Q: What does r2SCAN+U, scaled to measurement give for Sr2Ca2Be3(SO4)F12 (P1)?
A: The energy of Mn²⁺'s emission from r2SCAN+U is 2.41 eV.

Task: estimate the DFT-PBEsol result for a (0001)-oriented surface of SnTaS2 (R-3m).
Answer: surface energy 0.1 J/m²

Task: estimate the r2SCAN+rVV10 result for TlAs (P4/nmm).
Answer: volume 25 Å³ per atom

Q: What does DFT-r2SCAN give for a (110)-oriented surface of Hf2ZrGe3 (Pnma)?
A: The surface energy is 1.5 J/m².

Q: What does r2SCAN+rVV10 give for Ca2Y2O5 (R-3m)?
A: The density is 4.54 g/cm³, the energy above competing phases is 54 meV/atom and the cohesive energy is 6.62 eV/atom.

Q: What does DFT-r2SCAN give for a (20-21)-oriented surface of ThTc3B2 (P6/mmm)?
A: The surface energy is 2.2 J/m².

Task: estimate the DFT-r2SCAN result for a (110)-oriented surface of Ca6PbSiO2 (Fm-3m) (remark: on (110), N next to Ca, H to O).
Answer: energy of NH3's fragments side by side in r2SCAN -0.76 eV

Task: estimate the r2SCAN+U result for KMnW2O8 (P-1).
Answer: energy of formation -2.2 eV per atom

Q: What does DFT-r2SCAN give for BaCu3PaSe5 (C2/m)?
A: The calculated least direct gap is 0.34 eV.

Task: estimate the DFT-r2SCAN result for potassium tetrasilicate (K2Si4O9) (I-4).
Answer: volume 17 Å³ per atom
Experiment gives K2Si4O9 (P63/m) a volume of 12.00 Å³/atom (diffraction).

Q: What does r2SCAN+U give for lithium iron phosphate (LiFePO4) (Pnma)?
A: The energy of formation is -2.4 eV per atom.
Experiment gives it a formation enthalpy of -1616 kJ/mol (triphylite, 298 K).

Q: What does DFT-r2SCAN give for TiB3O6 (C2/m)?
A: The density is 2.37 g/cm³, the energy above competing phases is 46 meV/atom and the cohesive energy is 6.71 eV/atom.

Q: What does r2SCAN+U give for Cu2Ni2Mo3O12 (C2/c)?
A: The net moment is 0.0 μB per atom.

Q: What does DFT (LDA) give for Sr5Mg24Si18 (Cmmm)?
A: The shear modulus is 40 GPa and the Young's modulus is 98 GPa.

Task: estimate the DFT-r2SCAN result for the (100) surface of Rh2Ir2Si3As (P21/c).
Answer: adsorption energy of whole H2O in r2SCAN -0.29 eV

Task: estimate the DFT-r2SCAN result for CdAl3Sb3Se (R3m).
Answer: volume 29 Å³ per atom

Task: estimate the DFT-HSE06 result for BeAl3SiAs5 (P2).
Answer: calculated least direct gap 0.86 eV, calculated band gap with spin-orbit coupling 0.82 eV, density 3.84 g/cm³ and energy above competing phases 34 meV/atom

Task: estimate the r2SCAN+rVV10 result for Ba3(O2)4 (P-1).
Answer: net moment 0.0 μB per atom

Q: What does DFT-r2SCAN give for the (101) surface of L10 FePt (P4/mmm)?
A: The adsorption energy of F by r2SCAN is -0.99 eV.

Task: estimate the HSE06 (on a learned potential's structures, which DFT didn't relax again where its forces were small, with any size correction from that potential's own relaxations, and in HSE06's lattice) result for rutile TiO2 (P42/mnm) (ion: H, by: interstitial, directions: 1).
Answer: migration barrier for interstitial H along the easiest path, by HSE06 0.74 eV

Task: estimate the DFT-r2SCAN result for CsSc2SbTe2 (P-3m1).
Answer: energy of formation -1.3 eV per atom

Q: What does DFT-r2SCAN give for NiPd3Si4 (P21/m)?
A: The density is 7.24 g/cm³, the energy above competing phases is 29 meV/atom, the cohesive energy is 4.94 eV/atom and the states at Fermi level is 0.26 per eV per atom.

Q: What does r2SCAN+rVV10 give for Cs8(SH)4(SeH)3F (Pm)?
A: The density is 3.84 g/cm³, the energy above competing phases is 38 meV/atom and the cohesive energy is 2.98 eV/atom.

Q: What does DFT-HSE06 give for ordered W0.5Mo0.5S2 (Pnma)?
A: The calculated band gap is 1.5 eV.
Measurements on W0.5Mo0.5S2 (alloy, P63/mmc) find a band gap of 1.4 eV (photoluminescence at ambient conditions).

Q: What does r2SCAN+rVV10 give for the (10-2) surface of CsAgHfTe3 (P21/m)?
A: The surface energy is 0.4 J/m².

Task: estimate the r2SCAN+U result for CoVO3 (P-1).
Answer: energy of formation -2.0 eV per atom

Q: What does DFT-r2SCAN give for Hf3Co4Sb3 (P3m1)?
A: The energy of formation is -0.5 eV per atom.

Q: What does DFT-r2SCAN give for Al3C4 (P63/mmc)?
A: The bulk modulus is 150 GPa.

Q: What does r2SCAN+rVV10 give for RbKMgSiTe2Se2 (Cmm2)?
A: The shear modulus is 13 GPa and the Young's modulus is 32 GPa.

Q: What does DFT-r2SCAN give for K2Ru3CuP4 (P-4m2)?
A: The mean surface energy of the equilibrium shape is 0.73 J/m², the share of the equilibrium shape on its main form of face is 42 %, the flatness of the equilibrium shape is 2.68, the elongation of the equilibrium shape is 1, the sphericity of the equilibrium shape is 0.81 and the formation energy of a 5 nm particle is -0.461 eV per atom.

Task: estimate the DFT-r2SCAN result for a (131)-oriented surface of Ac3O3(BO3) (Cmc21).
Answer: surface energy 0.8 J/m²

Task: estimate the DFT-r2SCAN result for a (111)-oriented surface of Sr2ThO4 (Pbam).
Answer: surface energy 1.0 J/m²